Task: estimate the DFT (r2SCAN) result for the (112̄0) surface of trigonal Si₃C₂Sn (space group P3m1) (3.5 Å slab).
Answer: density of electronic states g(E) within roughly 0.2 eV on either side of the Fermi level 0.405 states/eV per atom

Q: What does r2SCAN+D3(BJ) give for the neutral S vacancy (site 1 of 4) in orthorhombic TaMo₃S₈ (space group Pmm2) (simulation box of 24 atoms)?
A: The density of electronic states g(E) within roughly 0.4 eV on either side of the Fermi level is 0.288 states/eV per atom.

Task: estimate the DFT (r2SCAN) result for the (001) surface of Nb2Mo3 (space group C2/m) (13.7 Å film).
Answer: ⟨dNN⟩ 2.665 angstrom, slab thickness d between the centres of the outermost atoms 12.84 angstrom and smallest interatomic separation 2.534 angstrom

Q: What does PET-OMat-S (machine-learned potential) give for tetragonal lithium aluminum oxide (space group P4₁2₁2)?
A: The volume per atom is 10.7 Å^3/atom.
In the lab, LiAlO2 (P41212) shows a volume of 10.43 Å³/atom (345 K, diffraction).

Q: What does DFT (LDA) give for a 2D form of monoclinic Ge₂SSe (space group P2₁/m) (2-layer)?
A: The VBM depth below vacuum is 4.91 eV.
In experiments on Ge2SSe (alloy, Pnma), the ionisation energy is 5.6 eV (XPS).

Q: What does DFT (PBE) give for rhombohedral InGaTe₂ (space group R3̄m)?
A: The formation energy from the elements is -0.25 eV per atom.

Task: estimate the DFT (PBE) result for the (001) surface of monoclinic Co₂AlBi (space group P2₁) (15.0 Å slab).
Answer: density of electronic states g(E) within roughly 0.2 eV on either side of the Fermi level 1.450 states/eV per atom

Task: estimate the DFT (PBE) result for orthorhombic Cd₄HgTe₅ (space group Imm2).
Answer: lattice constant a 4.701 angstrom, unit-cell edge length b 23.46 angstrom, c-axis lattice parameter 6.625 angstrom, ρ 5.855 g cm⁻³, ⟨dNN⟩ 2.871 angstrom and smallest interatomic separation 2.869 angstrom

Q: What does DFT (PBE) give for the (110) surface of orthorhombic NiCu₃ (space group Pmmm) (6.2 Å slab)?
A: The work function is 4.84 eV.

Q: What does HSE06@PBE give for a neutral Ga antisite on the Al site (site 3 of 3) in trigonal Ga₅Al₃As₈ (space group P3m1) (simulation box of 48 atoms)?
A: The calculated widest gap in the density of states around EF is 1.159 eV and the calculated energy gap between occupied and unoccupied states is 1.159 eV.

Task: estimate the DFT (PBEsol) result for the neutral Si vacancy (next to 5 Ge and 5 W) in monoclinic WGeSi (space group Cm) (36 atoms per supercell, pure elements as reference).
Answer: ΔEf 2.03 eV

Task: estimate the DFT (LDA) result for a sheet of orthorhombic GeS (space group Pnma) (2 layers).
Answer: electron affinity χ 3.75 eV
Experimentally, GeS (Pnma) has an electron affinity of 4.11 eV (photoemission ionisation energy minus band gap).

Task: estimate the PET-OMAD-S (machine-learned potential) result for triclinic In₅GaAs₂P₄ (space group P1).
Answer: modulus of rigidity (Hill average) 29.56 GPa, E_VRH 76.54 GPa, largest normal-mode wavenumber at the simulation cell's Brillouin-zone center 340.9 1/cm, excess enthalpy over a mechanical mixture of Cmc21 Ga₃AsP₂ and Cmc21 In₃AsP₂ 4.395 meV per atom, ν_VRH 0.295 and HV (empirical estimate) 4.464 GPa

Q: What does vdW-DF-cx give for the (010) surface of orthorhombic CaZnF₄ (space group Cmmm) (3.5 Å slab)?
A: The VBM depth below vacuum is 6.44 eV.

Task: estimate the r2SCAN+rVV10 result for a 2D form of monoclinic HfZrS₄ (space group P2₁/m) (1 layer thick) (remark: doubtful).
Answer: conduction-band effective mass 0.49 mₑ

Task: estimate the DFT (PBEsol) result for monoclinic Ru₃CoNi₄ (space group P2/m).
Answer: density of electronic states g(E) within roughly 0.4 eV on either side of the Fermi level 1.416 states/eV per atom, spin polarization near the Fermi level -17.30 % and maximum local spin moment 1.748 μ_B